Calculated properties

r²SCAN+rVV10 predicts that the (31̄2̄4) Ge7 Mg1 Sn6 Te14 surface in R3 has a surface energy of 0.37 J/m².
r²SCAN, for the best-conducting or the mean polarisation gives Be5 Cu5 Pt2 in P4/nmm (remark: above a zero of ε1 at 4.10 eV that is too damped to count) an energy of the lowest plasmon for the best-conducting or the mean polarisation of 16.40 eV.
r²SCAN+rVV10 gives ScIn2S4 in C2/m a formation energy of -1.20 eV per atom.
a learned potential, quasi-harmonic to first order, on a structure that the potential relaxed and DFT didn't gives Rb8OF6 in Fm-3m a mean linear thermal expansion at 300 K by a learned potential of 32.0 10⁻⁶/K, a mean Grüneisen parameter at 300 K by a learned potential of 1.34, a thermal pressure coefficient at 300 K by a learned potential of 2.22 MPa/K, a thermal expansion along a at 300 K by a learned potential of 32.0 10⁻⁶/K, a thermal expansion along b at 300 K by a learned potential of 32.0 10⁻⁶/K and a thermal expansion along c at 300 K by a learned potential of 32.0 10⁻⁶/K.
r²SCAN+rVV10 gives As4 Cd4 Si1 in P2₁ (no spin) a volume of 24.5 Å³ per atom.
r2SCAN meta-GGA predicts that gallium(III) nitride in P4₂/mnm has a volume of 11.9 Å³ per atom. When GaN (P63mc) is measured, the volume is 11.52 Å³/atom (diffraction).
r²SCAN+rVV10 predicts that Be4 Ge1 Te5 in P3m1 (temperature: 300) has a lattice thermal conductivity along c at 300 K by the Boltzmann equation in r2SCAN of 3.96 W/(m K).
r2SCAN meta-GGA gives the (114) surface of Ba3Au4Al4 in Immm a work function of 3.02 eV.
DFT (PBEsol) gives the (1 1 1) Al1 Be2 Ir1 surface in Fm3̄m a surface energy of 1.41 J/m².
r2SCAN meta-GGA gives La3 O3 Sb1 in Pnma a formation energy of -3.08 eV per atom.
r2SCAN meta-GGA predicts that LaNb3O6 in P6322 (temperature: 300) has a lattice thermal conductivity in its best direction at 300 K by the Boltzmann equation in r2SCAN of 34.65 W/(m K), a mean lattice thermal conductivity with one isotope of each element at 300 K by the Boltzmann equation in r2SCAN of 26.38 W/(m K), a share of the heat-carrying phonons' scattering that is by four-phonon collisions at 300 K by the Boltzmann equation in r2SCAN of 2.3 %, a free path beyond which half of the heat is carried at 300 K by the Boltzmann equation in r2SCAN of 36.7 nm, a lattice thermal conductivity along a at 300 K by the Boltzmann equation in r2SCAN of 34.65 W/(m K) and a lattice thermal conductivity along b at 300 K by the Boltzmann equation in r2SCAN of 34.65 W/(m K).
r2SCAN meta-GGA predicts that the (112̄8) B7 Be1 Zr4 surface in P6̄m2 has a work function of 3.77 eV.
Boltzmann equation in PET-OMat, on a structure that the potential relaxed and DFT didn't predicts that B2 O6 Sr1 V1 in R3̄ (temperature: 300, grain: 50) has a mean lattice thermal conductivity in grains of 50 nm at 300 K by the Boltzmann equation in a learned potential of 3.23 W/(m K).
r²SCAN+rVV10 gives Cd3 Hg3 K2 Po1 Te6 in P6̄ a density of 6.52 g/cm³, an energy above competing phases of 52 meV/atom, a cohesive energy of 2.19 eV/atom and a states at Fermi level of 0.06 per eV per atom.
r2SCAN meta-GGA predicts that Al1 B2 O6 Y1 in R3̄ has a bulk modulus of 182 GPa.
r2SCAN meta-GGA gives Al1 Ba2 Bi1 Se5 in Pnma a density of 5.40 g/cm³, an energy above competing phases of -22 meV/atom and a cohesive energy of 4.06 eV/atom.